Simulation summary

orthorhombic Hf1 O5 Sc2 in Cmc21 was studied in r2SCAN, where its ε∞ equals 3.88, its frequency of the lowest Γ-point optical mode equals 90 cm^-1 and its ω_max(Γ) with LO–TO splitting equals 817 cm^-1.
orthorhombic Br8 Cl16 Cs7 Li1 Pt4 in Cmm2 was studied in HSEsol, where its ε∞ equals 3.13, its frequency of the lowest Γ-point optical mode equals 24 cm^-1 and its ω_max(Γ) with LO–TO splitting equals 352 cm^-1.
tetragonal Ca5 Mg4 O24 V6 in I4122 was studied in HSE06, where its ε∞ equals 3.32, its frequency of the lowest Γ-point optical mode equals 115 cm^-1 and its ω_max(Γ) with LO–TO splitting equals 984 cm^-1.
Within r2SCAN, monoclinic Ca3 Er1 Li1 O5 in C2 is found to have an ε∞ of 3.55, a frequency of the lowest Γ-point optical mode of 79 cm^-1 and an ω_max(Γ) with LO–TO splitting of 594 cm^-1.
La2SiO5 in P21/c was studied in r2SCAN, where its ε∞ equals 3.63, its frequency of the lowest Γ-point optical mode equals 83 cm^-1 and its ω_max(Γ) with LO–TO splitting equals 1024 cm^-1.
Within r2SCAN, monoclinic Cr6 La1 Lu3 O24 in C2 is found to have an ε∞ of 3.84, a frequency of the lowest Γ-point optical mode of 35 cm^-1 and an ω_max(Γ) with LO–TO splitting of 1037 cm^-1.
SrHfO3 in Pnma was studied in r2SCAN, where its ε∞ equals 4.08, its frequency of the lowest Γ-point optical mode equals 87 cm^-1 and its ω_max(Γ) with LO–TO splitting equals 814 cm^-1.
rhombohedral Ca2MgWO6 (calcium magnesium tungstate) in R3 was studied in HSE06, where its ε∞ equals 3.82, its frequency of the lowest Γ-point optical mode equals 98 cm^-1 and its ω_max(Γ) with LO–TO splitting equals 864 cm^-1.
Within r2SCAN, CaZr2O5 in Cmcm is found to have an ε∞ of 3.73, a frequency of the lowest Γ-point optical mode of 88 cm^-1 and an ω_max(Γ) with LO–TO splitting of 795 cm^-1.
Within HSE06, calcium ferrite-type magnesium aluminum oxide in Pnma is found to have an ε∞ of 3.06, a frequency of the lowest Γ-point optical mode of 115 cm^-1 and an ω_max(Γ) with LO–TO splitting of 906 cm^-1. In the lab, MgAl2O4 (Fd-3m) shows an electronic permittivity of 2.77 (300 K, infrared reflectance).
Within HSE06, on the structure from r2SCAN+U, NaBa8Cu3(AsO4)7(SO4) in P1 is found to have an ε∞ of 2.71.
orthorhombic ZnSiN2 (zinc silicon nitride) in Pmc21 was studied in HSE06, where its ε∞ equals 4.62, its frequency of the lowest Γ-point optical mode equals 133 cm^-1 and its ω_max(Γ) with LO–TO splitting equals 1036 cm^-1.